First-principles data

With r²SCAN, we obtain for TaV2 (P63/mmc) a volume of 15 Å³ per atom. As measured, TaV2 (Fd-3m) has a volume of 15.29 Å³/atom (diffraction).
With r²SCAN, we obtain for Ce3Si4 (Immm) (remark: the magnetic order is undecided) a largest atomic moment of 1.03 μB, a magnetisation of 0.14 T and a size of the spin polarisation at Fermi level of 25 %.
With HSE06, we obtain for Cs2HfO3 (Cmcm) a theoretical least direct gap of 5.40 eV, a theoretical band gap with spin-orbit coupling of 5.35 eV, a density of 6.27 g/cm³ and an energy above competing phases of -59 meV/atom.
With r²SCAN, we obtain for RbCuF3 (C2221) a magnetic moment of 0.0 μB per atom.
With r²SCAN, we obtain for cubic LiRh2Tl (Fm-3m) a magnetic moment of 0.0 μB per atom.
With r2SCAN+rVV10, we obtain for tetragonal NaOH (I41md) a volume of 9 Å³ per atom. In the lab, NaOH (P21/m) shows a volume of 10.98 Å³/atom (diffraction).
Calculations on monoclinic Y2ScAlO6 (P21/c) with PBE yield a magnetic moment of 0.0 μB per atom.
Calculations on hexagonal Cs2ZrF6 (P63mc) with an optimally tuned hybrid (PBE-based, with a spin-orbit correction) yield a theoretical excess of the least direct gap over the band gap, by the optimally tuned hybrid of 0.00 eV.
With r2SCAN+rVV10, we obtain for ZrCl2 (Pnma) a formation energy of -2.0 eV per atom. When ZrCl2 (phase not stated) is measured, the formation enthalpy is -520 kJ/mol, or -1.8 eV/atom.
Calculations on TmNi4B4 (P42/nmc) with PBE (remark: 4f levels left out) yield a theoretical band gap of 0.0 eV.
Calculations on cubic Ac2PdGe (Fm-3m) with r²SCAN yield a magnetic moment of 0.0 μB per atom.
Calculations on orthorhombic Na2FeCl4 (Pbam) with r2SCAN+U+rVV10 yield a largest atomic moment of 3.60 μB, a magnetisation of 0.00 T and a lead of parallel spins over the best other order of -1 meV per magnetic atom.
With r2SCAN+U, we obtain for Na2Fe7F18 (P1) a largest atomic moment of 4.05 μB, a magnetisation of 0.21 T and a lead of parallel spins over the best other order of -7 meV per magnetic atom.
With HSE06, we obtain for orthorhombic LuSBr (Pmmn) a theoretical least direct gap of 3.81 eV.
With PBEsol, we obtain for orthorhombic TlAuSe (Pmma) a magnetic moment of 0.0 μB per atom.
With r2SCAN+D3, we obtain for triclinic LiCl·6H2O (P-1) a volume of 8 Å³ per atom.
Calculations on MnS (P4/nmm) with PBE yield a magnetic moment of 0.0 μB per atom.
Calculations on rhombohedral KLi2DyI6 (R3) with r2SCAN+rVV10 (remark: 4f levels left out) yield a theoretical band gap of 3.8 eV.
Calculations on orthorhombic CsPt3Pb (Pmmn) with r²SCAN yield a density of 11.12 g/cm³, a cohesive energy of 4.29 eV/atom and a states at Fermi level of 0.68 per eV per atom.
With r2SCAN+rVV10, we obtain for trigonal Mn5AsTe8 (P3m1) a density of 6.27 g/cm³, an energy above competing phases of 39 meV/atom and a cohesive energy of 3.27 eV/atom.
With r2SCAN+D4, we obtain for C2H3O2Br (P21) a theoretical least direct gap of 3.61 eV.
With r²SCAN, we obtain for rhombohedral KPtF6 (R-3) a formation energy of -1.9 eV per atom.
With r²SCAN, we obtain for YPt (Pm-3m) a density of 11.17 g/cm³, a cohesive energy of 6.18 eV/atom and a states at Fermi level of 0.50 per eV per atom.
With r2SCAN+U, we obtain for monoclinic K2SnF6 (C2/m) (spin polarization neglected) a density of 2.96 g/cm³.